Simulation summary

* beta-Mn2O7V2, +2% isotropic strain within the (100) plane: PET-OMat-S (machine-learned potential) V/N 14 Å³ per atom; vs experiment: unstrained Mn2O7V2 (C2/m): volume 12.85 Å³/atom (diffraction)